DFT results

Calculations on FeV₂O₄ (Fd3̄m) with r2SCAN0 yield a m_spin(Fe) of 3.37 μ_B and a m_spin(V) of 1.55 μ_B. Experiment gives FeV2O4 (Fd-3m) an ordered moment of 0.85 μB (spinel, for V).